{"formula": "silver gallium selenide (AgGaSe₂)", "sg": "P-4m2, tetragonal", "xc": "SevenNet-0 (machine-learned potential)", "formation energy from the elements [eV/atom]": -0.45, "measured": "AgGaSe2 (I-42d): formation enthalpy = -0.6203 eV/atom (298 K, EMF)"}
{"formula": "BaAl2HfO6", "sg": "R32", "xc": "MACE-MPA-0 (machine-learned potential)", "formation energy from the elements [eV/atom]": -3.00}
{"formula": "C5H3Cl2HgI2N", "sg": "C2/c", "xc": "rVV10", "formation energy from the elements [eV/atom]": -0.21}
{"formula": "GaCu₄Mg₃", "sg": "I4/mmm, tetragonal", "xc": "r²SCAN", "formation energy from the elements [eV/atom]": -0.10}
{"formula": "PtVMoSe6", "sg": "Cm", "xc": "rev-vdW-DF2", "formation energy from the elements [eV/atom]": -0.52}
{"formula": "Cu₄Ti₃SiGe", "sg": "P-62m, hexagonal", "xc": "PET-OMAD-S (machine-learned potential)", "formation energy from the elements [eV/atom]": -0.43}
{"formula": "Hf3S4SeTe", "sg": "P3m1", "xc": "N12", "remark": "doubtful: it includes the strain energy of another functional's geometry", "formation energy from the elements [eV/atom]": -1.31}
{"formula": "6H-silicon carbide", "sg": "P6₃mc, hexagonal", "case": "started as P63mc (form 2)", "xc": "SevenNet-l3i5 (machine-learned potential)", "formation energy from the elements [eV/atom]": -0.27, "measured": "formation enthalpy = -65.2 kJ/mol (6H, 298 K)"}
{"formula": "BiTlTe", "sg": "Pnma, orthorhombic", "xc": "PET-OMat-S (machine-learned potential)", "formation energy from the elements [eV/atom]": -0.15}
{"formula": "NiRh₈", "sg": "I4/mmm, tetragonal", "xc": "r2SCAN-L", "remark": "doubtful: it includes the strain energy of another functional's geometry", "formation energy from the elements [eV/atom]": 0.05}
{"formula": "AlSb2Se", "sg": "P-1", "xc": "LDA", "remark": "doubtful: it includes the strain energy of another functional's geometry", "formation energy from the elements [eV/atom]": -0.25}
{"formula": "cubic perovskite NbBaO₃", "sg": "Pm-3m, cubic", "xc": "MS-B86bl", "formation energy from the elements [eV/atom]": -2.75}
{"formula": "AuNaSr₂O₄", "sg": "P4/mmm, tetragonal", "xc": "r²SCAN", "formation energy from the elements [eV/atom]": -2.04}
{"formula": "La3CuGeS7", "sg": "P63", "xc": "r²SCAN", "formation energy from the elements [eV/atom]": -1.83}
{"formula": "cubic lanthanum ferrite", "sg": "Pm-3m, cubic", "xc": "SCAN", "formation energy from the elements [eV/atom]": -2.76, "measured": "LaFeO3 (Pnma): formation enthalpy = -1351 kJ/mol, or -2.801 eV/atom (compiled experimental thermochemistry)"}
{"formula": "OsAs₆O₁₂", "sg": "R-3, rhombohedral", "xc": "r2SCAN+D3(BJ)", "formation energy from the elements [eV/atom]": -1.22}